At the r2SCAN+D3(BJ) level, an atomically thin sheet of TaSn$_3$S$_2$Se$_6$ (space group P2/m) (2 layers) (remark: doubtful) shows a work function of 5.45 eV.
According to r2SCAN, the (100) face of MnRh$_5$Cu$_2$ (space group I4/mmm) (5.6 Å film) has a magnetic moment of 0.39 μB per atom.
At the HSE06 level, the (110) surface of Nb5IrRh4 (space group P4/mmm) (8.0 Å film) shows a computed band gap of 0.00 eV.
According to r2SCAN, Sr$_2$Ga$_6$Al$_7$Si (space group P1) (far pair) has a shortest distance between the two Si atoms of 4.148 Å.
According to r2SCAN+SOC, a neutral Mo-on-Nb antisite defect (Mo$_{Nb}$) (site 4 of 5) in TaNb$_{14}$Mo (space group P4/mmm) (32-atom cell) has a density of states within about 0.4 eV of the Fermi level of 1.259 states/eV per atom.
According to r2SCAN, SrPd$_2$Si$_2$ (space group I4/mmm) has a lattice constant a of 4.308 Å, a lattice constant c of 9.979 Å, a density of 6.396 g/cm³, a mean distance to the nearest neighbour of 2.643 Å and a shortest distance between two atoms of 2.479 Å. In experiments on SrPd2Si2 (I4/mmm), a = 4.31 Å.
At the LDA level, Nb$_4$WGe$_3$ (space group I4/mcm) (remark: doubtful: it includes the strain energy of another functional's geometry) shows a formation energy of -0.43 eV per atom.
At the r2SCAN+SOC level, the (100) surface of LaPt2ZnSi (space group P4/nmm) (4.2 Å film) shows a density of states within about 0.2 eV of the Fermi level of 0.537 states/eV per atom.
According to PBEsol, As incorporated on the Al sublattice (As$_{Al}$) in Co$_2$AlSi$_2$ (space group P$\bar{3}$m1) (1 in 6) has a substitution energy of 1.22 eV.
At the r2SCAN+rVV10 level, Sn incorporated on the Mg sublattice (Sn$_{Mg}$) in Mg$_6$Si$_2$N (space group Fm$\bar{3}$m) (1 in 48) shows a density of states within about 0.4 eV of the Fermi level of 0.301 states/eV per atom.
According to r2SCAN, Sc4ZrCu5 (space group P4/mmm) has a volume of 17.0 Å³ per atom.
At the PBEsol level, the (110) face of Zr$_2$Ni$_2$GeSb (space group I$\bar{4}$2d) (4.2 Å film) shows a work function of 3.91 eV.
According to PBEsol, Sc$_2$SiSe (space group Cmcm) has a density of states within about 0.2 eV of the Fermi level of 0.473 states/eV per atom.
At the HSE06 level, Pb incorporated on the Sn sublattice (Pb$_{Sn}$) in chalcopyrite CdSnAs$_2$ (1 in 10) (remark: doubtful) shows a computed widest gap near the Fermi level of 0.232 eV and a computed gap between filled and empty levels of 0.232 eV. In the lab, undoped CdSnAs2 (chalcopyrite, I-42d) shows a band gap of 0.26 eV.
At the r2SCAN level, Ni$_3$Fe$_2$Cu$_3$ (space group Cmmm) shows a density of states within about 0.4 eV of the Fermi level of 0.708 states/eV per atom, a spin polarisation near the Fermi level of -59.58 %, a shear modulus (Hill average) of 67.16 GPa, a Young's modulus (Hill average) of 179.5 GPa, a highest zone-centre vibration of the computed cell of 282.8 cm⁻¹ and a largest spin moment on one atom of 3.164 μB.
According to AM05, the (110) face of Y$_2$Sc$_3$ (space group I4/mmm) (7.1 Å film) has a computed band gap of 0.00 eV.